DFT results

1. VSn, thin (10-11)-oriented layer, about 8 Å thick: r2SCAN meta-GGA near-Fermi-level density of states (DOS, window half-width ≈ 0.2 eV) 0.829 states/eV per atom
2. La2CoSi (space group R3m), (11-20) surface, 8.1 Å film: r2SCAN meta-GGA (remark: doubtful: the gap is so narrow that the bands may be crossed or inverted) calculated minimum vertical band gap 0.097 eV
3. (11-20)-oriented ScAgGa surface (space group P63/mmc), 4.4 Å film: r2SCAN+rVV10 surface energy per unit area 1.47 J m-2
4. Cr3Si-type Nb3Pt, magnesium on the platinum site, 1 in 8: SCAN+rVV10 near-Fermi-level density of states (DOS, window half-width ≈ 0.4 eV) 0.947 states/eV per atom
5. (110)-oriented LaScAgGa surface (space group F-43m), 7.6 Å film: PET-MAD-S 1.6 (machine-learned potential) surface energy per unit area 0.98 J m-2
6. Ag4ZnCdGe2Se6Te2 (space group Pm): PET-OMAD-S (machine-learned potential) modulus of rigidity (Hill average) 13.17 GPa, VRH Young's modulus 36.24 GPa, Γ-point frequency of the computational cell's topmost phonon branch 261.1 cm⁻¹, alloy formation enthalpy from the Amm2 parent compounds Ag2ZnGeSe3Te and Ag2CdGeSe3Te 0.699 meV atom⁻¹, Hill-averaged Poisson ratio 0.376, longitudinal sound velocity v_l (polycrystalline) 3.369 km/s
7. HfNb4MoN6 (space group R3): DFT (PBEsol) formation enthalpy -1.27 eV atom⁻¹
8. chalcopyrite AgGaTe2, titanium on the silver site, 1 in 8: HISS (remark: doubtful: the moment doesn't fit the electron count, so bands are partly filled on this k-mesh) calculated widest band gap in the vicinity of the Fermi level 1.560 eV, calculated ε(lowest unoccupied) − ε(highest occupied) 0.000 eV, total magnetic moment per cell 2.25 μB, highest spin magnetic moment among all atomic sites 1.713 μB [measured: undoped AgGaTe2 (I-42d): band gap 1.32 eV]
9. (010)-oriented La2PtCuGe4 surface (space group Amm2), 6.5 Å film: HSE06 hybrid DFT (remark: doubtful: it includes the strain energy of another functional's geometry) surface energy per unit area 1.23 J m-2
10. RbLi2SbSe4 (space group I-42m), neutral Kr interstitial, 64-atom cell, from the pure elements: DFT (PBEsol) E_form 1.30 eV
11. Ca2Mg2Cu (space group R-3m): r2SCAN-L near-Fermi-level density of states (DOS, window half-width ≈ 0.2 eV) 0.529 states/eV per atom
12. TiTaNbRh (space group F-43m), (110) surface, 6.7 Å film: DFT (PBEsol) (remark: doubtful) near-Fermi-level density of states (DOS, window half-width ≈ 0.2 eV) 1.191 states/eV per atom